Computed values

[PW91] trigonal magnesium bismuthide: volume = 29.1 Å³/atom
[MACE-MPA-0 (machine-learned potential)] Pb2ZrTiO6 (I4/m), +1.5% biaxial strain in the (001) plane: volume = 13.8 Å³/atom
[rSCAN] Cu (copper): volume = 11.5 Å³/atom; vs measured: volume 11.81 Å³/atom (diffraction)
[DFT (PBEsol)] Hf2Ti2VN5 (C2/m): volume = 10.1 Å³/atom